{"compound": "Co4Mn3Ge6", "space_group": "No. 35", "method": "PBE", "energy of formation [eV per atom]": -0.1}
{"compound": "HfFeSi", "space_group": "No. 62", "method": "PBE", "lattice constant a [Å]": 6.351, "lattice constant b [Å]": 3.981, "lattice constant c [Å]": 6.901, "measured": "a = 6.325 Å (Guinier powder X-ray diffraction, on the paper's own axes)"}
{"compound": "Lu2CuS4", "space_group": "No. 139", "method": "MACE-MPA-0 (machine-learned potential)", "lowest optical phonon at the zone centre (negative if imaginary) [cm⁻¹]": -164.3}
{"compound": "Mg2Zn3O5", "space_group": "No. 44", "method": "HSE06@PBE", "calculated smallest direct gap [eV]": 3.396, "measured": "Zn0.6Mg0.4O (alloy, wurtzite, P63mc): optical gap = 4.35 eV (film, 298 K, direct-gap plot, excitonic edge, barrier layer, optical transmittance)"}
{"compound": "TiNbSe2Te2", "space_group": "Pm", "method": "optB88-vdW", "energy of formation [eV per atom]": -0.8}
{"compound": "LaYAl2O6", "space_group": "No. 121", "method": "r2SCAN", "volume [Å³ per atom]": 11}
{"compound": "B2 YCu", "method": "PBE", "density of states within about 0.2 eV of the Fermi level [states/eV per atom]": 0.601, "mean Fermi velocity [10⁵ m/s]": 5.690, "Drude plasma energy (mean over directions) [eV]": 5.064, "resistivity times mean free path, ρλ (mean over directions) [10⁻¹⁶ Ω m²]": 11.57}
{"compound": "Ag7In3", "space_group": "No. 156", "system": "under biaxial strain of -1.5% in the (0001) plane", "method": "PBE+D3(BJ)", "remark": "doubtful", "energy relative to the unstrained cell [meV/atom]": 3.971}
{"compound": "spinel magnesium indate", "space_group": "No. 227", "method": "r2SCAN", "density [g/cm³]": 5.902, "mean distance to the nearest neighbour [Å]": 2.074, "lattice constant a [Å]": 8.945, "mean distance from the Mg site to its 4 nearest neighbours [Å]": 2.031, "measured": "a = 8.83 Å (H1_1 (spinel type), diffraction)"}
{"compound": "MgCdNi4O8", "space_group": "No. 119", "method": "PBE", "net moment [μB per atom]": 0.3}
{"compound": "Al2B4N3P3", "space_group": "No. 38", "method": "LDA", "energy of formation [eV per atom]": -0.4}
{"compound": "wurtzite lanthanum mononitride", "method": "r2SCAN", "shear modulus (Hill average) [GPa]": 20.91, "Young's modulus (Hill average) [GPa]": 58.16, "elastic constant C11 [GPa]": 130.7, "elastic constant C12 [GPa]": 101.5, "elastic constant C13 [GPa]": 80.51}
{"compound": "Mg2Cd2SeTe3", "space_group": "No. 160", "method": "PET-MAD-S 1.6 (machine-learned potential)", "remark": "without LO-TO splitting", "top optical phonon [cm⁻¹]": 307}
{"compound": "Cr2Fe2C", "space_group": "No. 123", "system": "uniaxially strained by +2% along [001]", "method": "PBE", "remark": "doubtful", "volume [Å³ per atom]": 11}
{"compound": "tetragonal lead titanium oxide", "space_group": "No. 99", "system": "(001) plane strained biaxially by +2%, remaining dimensions unchanged", "method": "GW (G₀W₀@PBE)", "calculated band gap [eV]": 3.5}
{"compound": "Y4InN5", "space_group": "R-3m", "method": "PET-OMat-S (machine-learned potential)", "elastic constant C44 [GPa]": 86.54}
{"compound": "TiNbRu4Al2", "space_group": "P4/mmm", "method": "PBEsol", "lowest optical phonon at the zone centre (negative if imaginary) [cm⁻¹]": 151.2}
{"compound": "MoC", "space_group": "P63/mmc", "system": "on the lattice of MoN", "method": "rev-vdW-DF2", "calculated band gap [eV]": 0.0, "measured": "unstrained MoC (NaCl type, Fm-3m): band gap = 0 eV (a metal, no gap)"}
{"compound": "zincblende zinc(II) sulfide", "system": "uniaxially strained by +2.4% along [111]", "method": "GW (G₀W₀@PBE)", "calculated band gap [eV]": 3.2, "measured": "unstrained ZnS (zincblende, F-43m): band gap = 3.85 eV (19 K, measured value quoted from literature)"}
{"compound": "BST 50/50 (BaSrTi2O6)", "space_group": "No. 160", "method": "r²SCAN+D3(BJ)-ATM", "calculated band gap [eV]": 2.6, "measured": "Ba0.5Sr0.5TiO3 (alloy, Pm-3m): optical gap = 3.2 eV (film, spin-coated at 8000 rpm on Si(100), annealed 850 C, reflectance Tauc plot)"}
{"compound": "rubidium hydroxide (RbOH)", "space_group": "No. 63", "system": "+4.5% shear deformation between [010] and [001]", "method": "r2SCAN", "calculated band gap [eV]": 3.8}
{"compound": "cubic spinel CuRh2O4", "system": "uniaxially strained by -0.75% along [110]", "method": "PBEsol", "largest spin moment on one atom [μB]": 0.226, "energy relative to the unstrained cell [meV/atom]": 0.173, "measured": "CuRh2O4 (I41/amd): ordered moment = 0.56 μB (for Cu, reduced by quantum fluctuations, at 4 K, by neutron diffraction, on a powder)"}
{"compound": "NaAlGe", "space_group": "No. 216", "method": "r2SCAN", "lowest optical phonon at the zone centre (negative if imaginary) [cm⁻¹]": 244.3}
{"compound": "ZrMoS4", "space_group": "P2/m", "system": "at 4 GPa", "method": "optB88-vdW", "volume [Å³ per atom]": 18}